First-principles data

formula, space group, case, method, atomic volume [Å³/atom], measured
CoNi3Si8, "Pm-3m, #221", +1% (001) biaxial strain, r2SCAN, 12.9, -
PdCo3, "P-6m2, #187", -, PBEsol, 11.6, -
ordered Hf0.25Zr0.5Ti0.25O2, "Cm, #8", +1.5% (010) biaxial strain, r2SCAN, 13.8, -
HfNbCN, "P4/mmm, #123", -, PET-OMat-S (machine-learned potential), 11.7, -
Mo (molybdenum), -, -, PET-OMat-S (machine-learned potential), 15.8, volume 15.58 Å³/atom (diffraction)
ordered ZnSn0.5Ge0.5O3, "R3, #146", +2.25% (0001) biaxial strain, r2SCAN, 11.0, -
PtCrO2, "C2/m, #12", uniaxial [001] strain of +1.5%, SevenNet-l3i5 (machine-learned potential), 11.8, -
ordered K0.5Li0.5NbSe2, "P-3m1, #164", uniaxial [11-20] strain of +3%, PBEsol, 20.2, -